Simulation summary

Within PBE+U, NaBe3NiF9 [P-6c2] is found to have a volume per atom of 12.4 A^3/atom.
NiCuIn [P3m1] (at 10 GPa) was studied in SevenNet-0 (machine-learned potential), where its volume per atom equals 13.6 A^3/atom.
Cs2PtCl6 [Fm-3m] (+0.75% uniaxial strain along [001]) was studied in SevenNet-l3i5 (machine-learned potential), where its volume per atom equals 32.7 A^3/atom. In experiments on unstrained Cs2PtCl6 (Fm-3m), the volume is 29.41 Å³/atom (diffraction).
Within PET-OMat-S (machine-learned potential), NbPO5 [P4/nmm] is found to have a volume per atom of 12.7 A^3/atom. Experiment gives NbPO5 (P4/n) a volume of 11.97 Å³/atom (diffraction).